Simulation summary

When Pd8AuGe2 [C2/m] (+3% biaxial strain in the (001) plane) is calculated with r²SCAN, the computed band-gap energy is 0.00 eV.

We ran HSE on half-Heusler TiPtGe [F$\bar{4}$3m, #216] ([001]–[110] shear strain: +2.4%) and found that its computed band-gap energy is 1.56 eV.

When LiCa$_{2}$AgCl$_{6}$ [R3, #146] (under 0.5 GPa) is calculated with HSE, the computed band-gap energy is 5.30 eV.

We ran GW (G0W0@HSE06) on tristrontium tungstate [C2/m, #12] and found that its computed band-gap energy is 5.04 eV.

When Nb$_{3}$VO$_{10}$ [Pm, #6] is calculated with rev-vdW-DF2, the computed band-gap energy is 1.77 eV.

Measurements on unstrained Cu2CdGeS4 (Pmn21) find a band gap of 2.04 eV (powder, external quantum efficiency edge). We ran r²SCAN on wurtzite-stannite copper cadmium germanium sulfide (under uniaxial strain of -1.6% in the [001] direction) and found that its computed band-gap energy is 0.85 eV.

We ran HSEsol on AuCl3 [P21/c] (-0.5% uniaxial strain along [100]) and found that its computed band-gap energy is 2.53 eV.

We ran rev-vdW-DF2 on Ti4GeSe10 [P-3m1] and found that its computed band-gap energy is 0.00 eV.

When InGa7Se7S [P3m1] is calculated with HSE06@PBE, the computed band-gap energy is 1.61 eV.

When TlGaSSe [P63mc] is calculated with r2SCAN+D4, the computed band-gap energy is 0.44 eV.

We ran HSE on CoNiGe2Si2 [R3m] and found that its computed band-gap energy is 0.00 eV.

We ran r2SCAN+D3(BJ) on C$_{8}$H$_{10}$N$_{2}$O$_{6}$ [P1, #1] and found that its computed band-gap energy is 3.09 eV.

We ran HSE on ZnAlGaSe$_{2}$Te$_{2}$ [C2, #5] and found that its computed band-gap energy is 2.18 eV.

We ran r²SCAN on UVC$_{2}$ [Pnma, #62] (under uniaxial strain of +1.5% in the [001] direction) and found that its computed band-gap energy is 0.00 eV.

When Pd$_{2}$Pt$_{6}$In [Imm2, #44] ((100) in-plane biaxial strain of +0.75%) is calculated with r²SCAN, the computed band-gap energy is 0.00 eV.

When PbZn$_{4}$Se$_{5}$ [I$\bar{4}$m2, #119] is calculated with AM05, the computed band-gap energy is 1.03 eV.

We ran LDA on Sn3Mo2SSe9 [P3m1] and found that its computed band-gap energy is 0.00 eV.

When TiAlN$_{2}$ [Pmma, #51] is calculated with r²SCAN, the computed band-gap energy is 0.00 eV.

When Ta$_{5}$Nb$_{5}$Mn$_{2}$ [Pmm2, #25] (Pmm2 ordering, 52% unlike pairs) is calculated with r²SCAN, the computed band-gap energy is 0.00 eV.

We ran HISS on TiNb$_{2}$WCo$_{2}$ [I4mm, #107] ((001) in-plane biaxial strain of -1.5%) and found that its computed band-gap energy is 0.00 eV.

When BaMoS$_{4}$ [I4$_{1}$/a, #88] ((001) in-plane biaxial strain of +1.6%) is calculated with HSE, the computed band-gap energy is 1.92 eV.

We ran N12 on ScAlSi2 [P-3m1] and found that its computed band-gap energy is 0.00 eV.

We ran mBEEF on stillwellite-type lead borophosphate and found that its computed band-gap energy is 5.09 eV.

We ran HSE on B$_{5}$PAs$_{3}$Sb [R3m, #160] ((10$\bar{1}$0) in-plane biaxial strain of +3%) and found that its computed band-gap energy is 0.72 eV.

When Cu$_{2}$CaSiTe$_{4}$ [I$\bar{4}$2m, #121] is calculated with HSE, the computed band-gap energy is 1.70 eV.

We ran r²SCAN on Mo$_{3}$Pt$_{3}$Co$_{2}$ [Pmm2, #25] ([001]–[100] shear strain: +1.5%) and found that its computed band-gap energy is 0.00 eV.

When Co6BSiGe [P-6] (no spin) is calculated with mBEEF, the computed band-gap energy is 0.00 eV.

We ran HSEsol on Mo$_{2}$RhCo [P4/mmm, #123] and found that its computed band-gap energy is 0.00 eV.

When CsGeSbCl$_{6}$ [P312, #149] is calculated with evGW0@PBEsol, the computed band-gap energy is 4.98 eV.

When Ag$_{3}$CoCu$_{6}$Al$_{2}$ [Cm, #8] (in the unit cell of Ru$_{3}$CoCu$_{6}$Al$_{2}$) is calculated with HSE, the computed band-gap energy is 0.00 eV.

When Mg$_{3}$Pd$_{4}$Sn$_{2}$ [P$\bar{3}$m1, #164] is calculated with HSE12s+SOC, the computed band-gap energy is 0.00 eV.

When KPbGeO$_{3}$F [P$\bar{6}$m2, #187] is calculated with WC, the computed band-gap energy is 2.79 eV.